{"formula": "ilmenite-type NaNbO3", "xc": "PBE+D3(BJ)-ATM", "VRH shear modulus G [GPa]": 41.01, "Young's modulus E in the Hill approximation [GPa]": 105.8, "elastic modulus C11 [GPa]": 202.5, "elastic modulus C12 [GPa]": 98.42, "elastic modulus C13 [GPa]": 33.17}
{"formula": "O4TeZr", "sg": "Cmmm", "xc": "MACE-MPA-0+D3(BJ) (machine-learned potential)", "VRH shear modulus G [GPa]": 56.78, "Young's modulus E in the Hill approximation [GPa]": 153.5}
{"formula": "AlIn2N4Y", "sg": "P3m1", "xc": "SevenNet-0 (machine-learned potential)", "VRH shear modulus G [GPa]": 41.27, "Young's modulus E in the Hill approximation [GPa]": 110.9, "elastic modulus C11 [GPa]": 180.6, "elastic modulus C12 [GPa]": 89.76, "elastic modulus C13 [GPa]": 82.03, "elastic modulus C33 [GPa]": 197.4}
{"formula": "Al6HfNb", "sg": "C2/m", "xc": "PET-OMat-S (machine-learned potential)", "VRH shear modulus G [GPa]": 84.18, "Young's modulus E in the Hill approximation [GPa]": 203.1}
{"formula": "ordered Si0.5Ge0.5O2", "sg": "I-4m2", "xc": "MACE-MPA-0 (machine-learned potential)", "VRH shear modulus G [GPa]": 106.0, "Young's modulus E in the Hill approximation [GPa]": 265.7, "elastic modulus C11 [GPa]": 355.3, "elastic modulus C12 [GPa]": 103.4, "elastic modulus C13 [GPa]": 116.8, "elastic modulus C33 [GPa]": 246.2}
{"formula": "Li2IrOsO6", "sg": "R3", "xc": "PET-OMat-S (machine-learned potential)", "VRH shear modulus G [GPa]": 76.58, "Young's modulus E in the Hill approximation [GPa]": 197.3, "elastic modulus C11 [GPa]": 260.3, "elastic modulus C12 [GPa]": 71.80, "elastic modulus C13 [GPa]": 126.4, "elastic modulus C33 [GPa]": 230.4}
{"formula": "NbRu3Ti2", "sg": "P4/mmm", "xc": "MACE-MPA-0 (machine-learned potential)", "VRH shear modulus G [GPa]": 71.62, "Young's modulus E in the Hill approximation [GPa]": 193.7, "elastic modulus C11 [GPa]": 365.9, "elastic modulus C12 [GPa]": 123.4, "elastic modulus C13 [GPa]": 175.2, "elastic modulus C33 [GPa]": 284.8}
{"formula": "Au2BiAlO4", "sg": "P-3m1", "xc": "MACE-MPA-0 (machine-learned potential)", "VRH shear modulus G [GPa]": 25.37, "Young's modulus E in the Hill approximation [GPa]": 70.80, "elastic modulus C11 [GPa]": 121.9, "elastic modulus C12 [GPa]": 86.13, "elastic modulus C13 [GPa]": 91.98, "elastic modulus C33 [GPa]": 317.5}
{"formula": "CoOSeSr", "sg": "Cmcm", "xc": "SevenNet-l3i5 (machine-learned potential)", "VRH shear modulus G [GPa]": 24.18, "Young's modulus E in the Hill approximation [GPa]": 61.25}
{"formula": "C6NbTa4W", "sg": "P3m1", "xc": "PET-OMAD-S (machine-learned potential)", "VRH shear modulus G [GPa]": 147.9, "Young's modulus E in the Hill approximation [GPa]": 382.5, "elastic modulus C11 [GPa]": 497.1, "elastic modulus C12 [GPa]": 190.6, "elastic modulus C13 [GPa]": 239.7, "elastic modulus C33 [GPa]": 443.5}
{"formula": "4H diamond (C)", "sg": "P63/mmc", "xc": "PET-OMat-S (machine-learned potential)", "VRH shear modulus G [GPa]": 505.8, "Young's modulus E in the Hill approximation [GPa]": 1086, "elastic modulus C11 [GPa]": 1132, "elastic modulus C12 [GPa]": 113.0, "elastic modulus C13 [GPa]": 28.24, "elastic modulus C33 [GPa]": 1216, "measured": "C (diamond, Fd-3m): shear modulus = 534.3 GPa (Brillouin scattering), Young's modulus = 1143 GPa (polycrystal, 300 K, CVD diamond)"}
{"formula": "cubic BaO3Zr", "sg": "Pm-3m", "xc": "PBEsol", "VRH shear modulus G [GPa]": 98.01, "Young's modulus E in the Hill approximation [GPa]": 244.9, "elastic modulus C11 [GPa]": 323.8, "elastic modulus C12 [GPa]": 82.64, "elastic modulus C44 [GPa]": 85.31, "measured": "shear modulus = 103 GPa (cubic perovskite), Young's modulus = 240.5 GPa (polycrystal, 96% dense, 298 K)"}
{"formula": "Mg2HgSeTe2", "sg": "P3m1", "xc": "SevenNet-0 (machine-learned potential)", "VRH shear modulus G [GPa]": 11.85, "Young's modulus E in the Hill approximation [GPa]": 32.02, "elastic modulus C11 [GPa]": 51.15, "elastic modulus C12 [GPa]": 26.48, "elastic modulus C13 [GPa]": 26.04, "elastic modulus C33 [GPa]": 63.64}
{"formula": "Cd2SeTe", "sg": "R3m", "xc": "SevenNet-0 (machine-learned potential)", "VRH shear modulus G [GPa]": 9.49, "Young's modulus E in the Hill approximation [GPa]": 26.17, "relative total energy (P3m1 phase taken as zero) [meV atom⁻¹]": -0.11, "isotropic Poisson ratio (VRH)": 0.379, "longitudinal wave velocity of the polycrystalline aggregate [km/s]": 2.998, "aggregate shear-wave velocity VS [km/s]": 1.325}
{"formula": "Bi4SeTe2", "sg": "R-3m", "xc": "PET-OMAD-S+D3(BJ) (machine-learned potential)", "VRH shear modulus G [GPa]": 16.43, "Young's modulus E in the Hill approximation [GPa]": 44.09, "elastic modulus C11 [GPa]": 67.43, "elastic modulus C12 [GPa]": 27.74, "elastic modulus C13 [GPa]": 42.74, "elastic modulus C33 [GPa]": 56.74}
{"formula": "CaO2Zn", "sg": "R3m", "xc": "MACE-MPA-0+D3(BJ) (machine-learned potential)", "VRH shear modulus G [GPa]": 19.66, "Young's modulus E in the Hill approximation [GPa]": 55.22, "elastic modulus C11 [GPa]": 135.6, "elastic modulus C12 [GPa]": 80.57, "elastic modulus C13 [GPa]": 67.13, "elastic modulus C33 [GPa]": 169.9}
{"formula": "CNbSiTa", "sg": "R3m", "xc": "SevenNet-l3i5 (machine-learned potential)", "VRH shear modulus G [GPa]": 81.20, "Young's modulus E in the Hill approximation [GPa]": 211.5, "elastic modulus C11 [GPa]": 264.9, "elastic modulus C12 [GPa]": 100.3, "elastic modulus C13 [GPa]": 153.4, "elastic modulus C33 [GPa]": 277.4}
{"formula": "AlIn2O6Sc", "sg": "R3", "xc": "SevenNet-0 (machine-learned potential)", "VRH shear modulus G [GPa]": 70.28, "Young's modulus E in the Hill approximation [GPa]": 184.4, "elastic modulus C11 [GPa]": 291.6, "elastic modulus C12 [GPa]": 141.6, "elastic modulus C13 [GPa]": 103.7, "elastic modulus C33 [GPa]": 219.6}
{"formula": "CaF2", "sg": "Fm-3m", "xc": "SevenNet-0 (machine-learned potential)", "VRH shear modulus G [GPa]": 34.74, "Young's modulus E in the Hill approximation [GPa]": 90.09, "elastic modulus C11 [GPa]": 141.9, "elastic modulus C12 [GPa]": 39.86, "elastic modulus C44 [GPa]": 26.73, "isotropic Poisson ratio (VRH)": 0.297, "measured": "shear modulus = 42.7 GPa (298 K, ultrasonic pulse superposition), Young's modulus = 96.5 GPa (single crystal), C11 = 164.2 GPa (single crystal, 298 K), C12 = 43.98 GPa (single crystal, 298 K), C44 = 34.7 GPa (cubic, single crystal, 298 K), Poisson's ratio = 0.29 (cubic, polycrystal, 293 K)"}
{"formula": "omega-phase Ti", "xc": "GFN1-xTB (tight binding)", "VRH shear modulus G [GPa]": 41.72, "Young's modulus E in the Hill approximation [GPa]": 114.2, "elastic modulus C11 [GPa]": 239.3, "elastic modulus C12 [GPa]": 132.5, "elastic modulus C13 [GPa]": 80.05, "elastic modulus C33 [GPa]": 244.6, "measured": "shear modulus = 60 GPa (polycrystal, resonant ultrasound), Young's modulus = 152 GPa (polycrystal, resonant ultrasound), C11 = 178.9 GPa (300 K, measured polycrystal stiffness), C12 = 90.2 GPa (300 K, measured polycrystal stiffness), C13 = 60.8 GPa (300 K, measured polycrystal stiffness), C33 = 228.4 GPa (300 K, measured polycrystal stiffness)"}
{"formula": "wurtzite Si0.5Ge0.5", "xc": "GFN1-xTB (tight binding)", "VRH shear modulus G [GPa]": 37.78, "Young's modulus E in the Hill approximation [GPa]": 97.18, "relative total energy (R-3m phase taken as zero) [meV atom⁻¹]": 31.42}
{"formula": "wurtzite ZnSe", "sg": "P63mc", "xc": "PET-MAD-S 1.6 (machine-learned potential)", "VRH shear modulus G [GPa]": 28.50, "Young's modulus E in the Hill approximation [GPa]": 73.89, "elastic modulus C11 [GPa]": 100.7, "elastic modulus C12 [GPa]": 43.34, "elastic modulus C13 [GPa]": 34.90, "elastic modulus C33 [GPa]": 116.9, "measured": "ZnSe (F-43m): shear modulus = 28.9 GPa (polycrystal, ultrasonic pulse-echo overlap), Young's modulus = 69 GPa"}
{"formula": "Au3Ir3Mn2", "sg": "P-4m2", "xc": "MACE-MPA-0 (machine-learned potential)", "VRH shear modulus G [GPa]": 66.46, "Young's modulus E in the Hill approximation [GPa]": 177.9, "elastic modulus C11 [GPa]": 244.7, "elastic modulus C12 [GPa]": 151.2, "elastic modulus C13 [GPa]": 151.8, "elastic modulus C33 [GPa]": 256.8}
{"formula": "C6Si5Ta", "sg": "P3m1", "xc": "MACE-MPA-0 (machine-learned potential)", "VRH shear modulus G [GPa]": 121.5, "Young's modulus E in the Hill approximation [GPa]": 305.4, "elastic modulus C11 [GPa]": 389.2, "elastic modulus C12 [GPa]": 127.6, "elastic modulus C13 [GPa]": 98.17, "elastic modulus C33 [GPa]": 458.9}
{"formula": "FeSeTe", "sg": "Pmn2_1", "xc": "r2SCAN", "VRH shear modulus G [GPa]": 86.78, "Young's modulus E in the Hill approximation [GPa]": 205.4, "isotropic Poisson ratio (VRH)": 0.183, "longitudinal wave velocity of the polycrystalline aggregate [km/s]": 5.386, "aggregate shear-wave velocity VS [km/s]": 3.353}
{"formula": "HfNOZr", "sg": "R3m", "xc": "MACE-MPA-0 (machine-learned potential)", "VRH shear modulus G [GPa]": 70.24, "Young's modulus E in the Hill approximation [GPa]": 190.3, "elastic modulus C11 [GPa]": 310.7, "elastic modulus C12 [GPa]": 171.3, "elastic modulus C13 [GPa]": 165.8, "elastic modulus C33 [GPa]": 342.5}
{"formula": "ordered Ba0.5Sr0.5ZrO3", "sg": "Pmm2", "xc": "PBEsol", "VRH shear modulus G [GPa]": 84.06, "Young's modulus E in the Hill approximation [GPa]": 213.6, "isotropic Poisson ratio (VRH)": 0.271, "longitudinal wave velocity of the polycrystalline aggregate [km/s]": 6.795, "aggregate shear-wave velocity VS [km/s]": 3.811}
{"formula": "Ge4PbSi2Zr", "sg": "Pm", "xc": "SevenNet-l3i5 (machine-learned potential)", "remark": "doubtful: it relaxed to a cell whose proportions differ from the given one's by over 8%", "VRH shear modulus G [GPa]": 16.60, "Young's modulus E in the Hill approximation [GPa]": 45.02, "isotropic Poisson ratio (VRH)": 0.356, "longitudinal wave velocity of the polycrystalline aggregate [km/s]": 3.588, "aggregate shear-wave velocity VS [km/s]": 1.695, "θD from elastic constants [K]": 199.2}
{"formula": "Co6NiPd", "sg": "Pm", "xc": "PET-OMat-S (machine-learned potential)", "VRH shear modulus G [GPa]": 91.03, "Young's modulus E in the Hill approximation [GPa]": 230.8, "isotropic Poisson ratio (VRH)": 0.268, "longitudinal wave velocity of the polycrystalline aggregate [km/s]": 5.534, "aggregate shear-wave velocity VS [km/s]": 3.117, "θD from elastic constants [K]": 457.5}
{"formula": "ordered In0.5Ga0.5P0.75Sb0.25", "sg": "Cm", "xc": "SevenNet-l3i5 (machine-learned potential)", "VRH shear modulus G [GPa]": 30.54, "Young's modulus E in the Hill approximation [GPa]": 77.53, "isotropic Poisson ratio (VRH)": 0.269, "empirical-model Hv [GPa]": 4.612, "longitudinal wave velocity of the polycrystalline aggregate [km/s]": 4.527, "aggregate shear-wave velocity VS [km/s]": 2.544}
{"formula": "MgZnSn2O6", "sg": "R3", "xc": "SevenNet-0+D3(BJ) (machine-learned potential)", "VRH shear modulus G [GPa]": 55.54, "Young's modulus E in the Hill approximation [GPa]": 148.5, "elastic modulus C11 [GPa]": 267.5, "elastic modulus C12 [GPa]": 133.1, "elastic modulus C13 [GPa]": 97.36, "elastic modulus C33 [GPa]": 199.3}
{"formula": "Al2CuPt", "sg": "P2/m", "xc": "EAM (force field)", "remark": "doubtful: it relaxed to a cell whose proportions differ from the given one's by over 8%", "VRH shear modulus G [GPa]": 48.42, "Young's modulus E in the Hill approximation [GPa]": 130.6, "isotropic Poisson ratio (VRH)": 0.349, "longitudinal wave velocity of the polycrystalline aggregate [km/s]": 4.802, "aggregate shear-wave velocity VS [km/s]": 2.312, "θD from elastic constants [K]": 318.6}